Computed values

crystal & space group & measured & theory & cell volume per atom [Å³ per atom] \\
\hline
Nb4Mo5 & I4/mmm & - & PET-MAD-S 1.6 (machine-learned potential) & 16.8 \\
MgCd2Te3 & Cmc2_1, no. 36 & - & r²SCAN & 34.8 \\
TiWCo2Si4 & P2/m & - & GGA-PBEsol & 12.8 \\
EuZn2 & Imma, no. 74 & - & r²SCAN & 21.6 \\
K2NiCl5 & I4mm, no. 107 & - & HSE & 28.6 \\
TaMo2B2 & P4/mbm, no. 127 & - & r²SCAN & 11.8 \\
AgAlSiTe4 & I-4, no. 82 & - & HSE & 31.0 \\
Ba6Ni2S3O5 & C2 & - & PET-OMat-S (machine-learned potential) & 24.1 \\
DyNi2P2 & I4/mmm & - & r²SCAN & 13.9 \\
YScRh2Te2 & P-4m2, no. 115 & - & mBEEF & 21.4 \\
Bi4S5Se & C2/m & - & r²SCAN & 29.3 \\
ordered SrMg0.5Zn0.5 & P4/mmm, no. 123 & - & r²SCAN & 32.9 \\
ZrFeP & Pnma, no. 62 & - & LDA & 13.4 \\
Cu4SnSiS6 & Cm & - & r²SCAN & 18.7 \\
TiNb10 & C2/m, no. 12 & - & GGA-PBEsol & 17.4 \\
NaLiV2Se4 & C2/m, no. 12 & - & r²SCAN & 18.0 \\
PtSeS & P3m1, no. 156 & - & rev-vdW-DF2 & 19.2 \\
La2InGaO6 & C2/m, no. 12 & - & r²SCAN & 13.0 \\
ordered SnSe0.5S0.5 & Pm, no. 6 & - & LDA & 24.3 \\
Fe3Al2 & Fdd2 & - & GGA-PBEsol & 12.1 \\
La3Au4Sn2 & C2/m, no. 12 & - & PET-OMat-S (machine-learned potential) & 25.7 \\
Ti4Pd4Zn & I4/mmm, no. 139 & - & GGA-PBEsol & 14.9 \\
rhombohedral potassium niobate & R3m, no. 160 & KNbO3 (P4mm): volume 12.98 Å³/atom (diffraction) & SevenNet-0+D3(BJ) (machine-learned potential) & 13.3 \\
La2Co3Ir & R-3m, no. 166 & - & r²SCAN & 16.6 \\
Ba2MgS2I2 & I4/mmm & - & Hartree-Fock & 35.8 \\
NiAl5 & P4/mmm, no. 123 & - & GGA-PBEsol & 14.7 \\
Ta2Pt3S2Se8 & C2/m & - & r2SCAN+D3(BJ) & 21.4 \\
Rb2ScAlF4Cl4 & I4/mmm, no. 139 & - & r²SCAN & 21.1 \\
Zr3TaW8 & P3m1, no. 156 & - & PET-OMat-S (machine-learned potential) & 18.4 \\
Mg2Cd2S3Se & P4/mmm, no. 123 & - & HSE & 19.8 \\
LiNi2Si & Fm-3m, no. 225 & - & r2SCAN+rVV10 & 10.2 \\
NiAg2Al5 & R3m, no. 160 & - & GGA-PBEsol & 15.4 \\